Calculated properties

compound & space group & system & functional & remark & result & experimental value \\
\hline
Li2BaGeO4 & I-42m & - & r²SCAN & without LO-TO splitting & highest zone-center phonon frequency 719 cm⁻¹ & - \\
SrZnO2 & R-3m & -2.4% biaxial strain in the (0001) plane & HSE06 & - & volume 18.4 Å³ per atom & unstrained SrZnO2 (Pnma): volume 13.90 Å³/atom (diffraction) \\
Cd2 Y1 & P6/mmm, hexagonal & - & LDA & - & lowest optical phonon at the zone centre (negative if imaginary) 69.47 cm⁻¹ & - \\
Nb3WO6 & R3 & - & PBEsol+DMFT & - & largest lasting moment of a d shell in the paramagnet 0.283 μB; largest instantaneous moment of a d shell 1.574 μB; mass enhancement of the quasiparticles 1.199 & - \\